{"compound": "HfZrC2", "space_group": "P4/mmm", "method": "DFT-PBE", "volume [Å³ per atom]": 13}
{"compound": "Sc2GaAlO6", "space_group": "P-6m2", "system": "-3.6% biaxial strain in (0001), no Poisson relaxation", "method": "GW (G₀W₀@PBE)", "calculated band gap [eV]": 5.7}
{"compound": "GaAlPSb", "space_group": "I212121", "system": "+1.8% [100]/[001] shear strain", "method": "PBE0@PBE", "calculated smallest direct gap [eV]": 1.628}
{"compound": "Pb2ZrTiO6", "space_group": "P4/mmm", "method": "DFT-PBEsol", "calculated band gap [eV]": 1.6}
{"compound": "Zn5S3Te2", "space_group": "C2", "system": "uniaxial strain ∥ [010]: +3%", "method": "PET-OMat-S (machine-learned potential)", "volume [Å³ per atom]": 24}
{"compound": "AuIn4", "space_group": "C2/m", "method": "DFT-PBEsol", "volume [Å³ per atom]": 24}
{"compound": "Nb4S3Se5", "space_group": "P3m1", "system": "+3% equibiaxial strain in (0001)", "method": "PBE+D3(BJ)", "remark": "doubtful: the average over energy may be far from the value at the Fermi level itself, and can even change the other way", "density of states within about 0.4 eV of the Fermi level [states/eV per atom]": 0.739}
{"compound": "SbInSe2Te", "system": "nanosheet, ε_biax = +0.5% in plane", "method": "PET-OMAD-S (machine-learned potential)", "energy relative to the unstrained cell [meV/atom]": 0.372, "mean in-plane stress, positive in tension [N/m]": 0.408}
{"compound": "B1 CsF", "system": "+3% biaxial strain in (001), no Poisson relaxation", "method": "PBEsol+D3", "calculated smallest direct gap [eV]": 5.507}
{"compound": "CoPd", "space_group": "R-3m", "system": "at 6 GPa", "method": "DFT-PBEsol", "change in volume [%]": -2.591}
{"compound": "GeSi3C6", "space_group": "R3m", "method": "GFN1-xTB (tight binding)", "volume [Å³ per atom]": 11}
{"compound": "PtPdAuCd", "space_group": "P2/m", "method": "PET-OMat-S (machine-learned potential)", "formation energy [eV per atom]": -0.2}
{"compound": "ScYAl2O6", "space_group": "P-3m1", "system": "-1% equibiaxial strain in (0001)", "method": "PBEsol0", "calculated smallest direct gap [eV]": 6.518}
{"compound": "Cu2PbO2", "space_group": "C2/c", "method": "revPBE", "calculated smallest direct gap [eV]": 0.830, "experiment": "band gap 1.7 eV (powder, optical measurement)"}
{"compound": "CSi2O6", "space_group": "C222", "method": "DFT-PBE", "calculated smallest direct gap [eV]": 5.944}
{"compound": "Mn2IrCoGe2", "space_group": "P-6m2", "system": "+1% equibiaxial strain in (0001)", "method": "DFT-PBEsol", "net magnetic moment [μB per atom]": 1.0}
{"compound": "Ag3In4Sn", "space_group": "Pm", "system": "-1% uniaxial strain along [001]", "method": "DFT (LDA)", "density of states within about 0.2 eV of the Fermi level [states/eV per atom]": 0.364, "uniaxial stress, positive in tension [GPa]": -0.383}
{"compound": "Cd5ZnO6", "space_group": "P-6m2", "method": "optB88-vdW", "calculated band gap [eV]": 0.0, "experiment": "Cd5ZnO6 (alloy, Fm-3m): optical gap 2.88 eV (film, optical absorption)"}
{"compound": "Hf2S3Se", "system": "nanosheet", "method": "rVV10", "calculated smallest direct gap [eV]": 1.013}
{"compound": "HfNb2WN4", "space_group": "Pmm2", "method": "DFT-PBEsol", "volume [Å³ per atom]": 10}
{"compound": "Pb2TiHfO6", "space_group": "Amm2", "method": "SCAN", "calculated smallest direct gap [eV]": 2.654}
{"compound": "Ag6AlSb", "space_group": "Pmm2", "method": "PET-OMAD-S (machine-learned potential)", "formation energy [eV per atom]": 0.0}
{"compound": "Al2AsSb", "space_group": "Cm", "method": "DFT-PBEsol", "lattice constant a [Å]": 5.939, "lattice constant b [Å]": 5.292, "lattice constant c [Å]": 5.880, "density [g/cm³]": 5.104, "mean distance to the nearest neighbour [Å]": 2.619, "β of the conventional cell [°]": 118.1}
{"compound": "SnCdS2", "space_group": "Cm", "system": "on the lattice of SnZnS2", "method": "PBE+D3(BJ)", "remark": "without LO-TO splitting", "highest zone-center phonon frequency [cm⁻¹]": 325}
{"compound": "Ge3Si", "space_group": "Cm", "system": "+2.25% [001]/[010] shear strain", "method": "HSE06@PBE", "calculated smallest direct gap [eV]": 0.785}
{"compound": "LaTaO4", "space_group": "P-4m2", "method": "PBE0@PBE", "calculated band gap [eV]": 4.6}
{"compound": "Mg4Sn2SiGeO12", "space_group": "R3", "method": "rigid-ion Morse (force field)", "shear modulus (Hill average) [GPa]": 99.93, "Young's modulus (Hill average) [GPa]": 258.0, "elastic constant C11 [GPa]": 353.5, "elastic constant C12 [GPa]": 136.1, "elastic constant C13 [GPa]": 131.8, "elastic constant C33 [GPa]": 344.9}
{"compound": "Mg2SiO4", "space_group": "P-3m1", "method": "DFT-PBEsol", "remark": "without LO-TO splitting", "highest zone-center phonon frequency [cm⁻¹]": 957, "experiment": "Mg2SiO4 (spinel, Fd-3m): highest zone-centre phonon 837 cm⁻¹ (powder, micro-Raman)"}
{"compound": "TaVN2", "space_group": "Imm2", "system": "uniaxial strain ∥ [010]: -1.5%", "method": "DFT-PBE", "energy relative to the unstrained cell [meV/atom]": 5.706, "uniaxial stress, positive in tension [GPa]": -12.17}
{"compound": "In2Ga2AlAs5", "space_group": "R3m", "method": "DFT-PBEsol", "lattice constant a [Å]": 4.127, "lattice constant c [Å]": 50.70, "density [g/cm³]": 5.133, "mean distance to the nearest neighbour [Å]": 2.499, "shortest distance from As to its first shell of neighbours [Å]": 2.444, "longest distance from As to its first shell of neighbours [Å]": 2.633}
{"compound": "AlB3P4", "space_group": "P-43m", "system": "uniaxial strain ∥ [111]: +4.5%", "method": "DFT (LDA)", "lattice constant a [Å]": 4.803, "density [g/cm³]": 2.751, "mean distance to the nearest neighbour [Å]": 2.040, "shortest distance from Al to its first shell of neighbours [Å]": 2.227, "longest distance from Al to its first shell of neighbours [Å]": 2.261, "mean transverse strain [%]": -0.679}
{"compound": "CaCdAl", "space_group": "P-62m", "method": "DFT-r2SCAN", "density of states within about 0.2 eV of the Fermi level [states/eV per atom]": 0.533}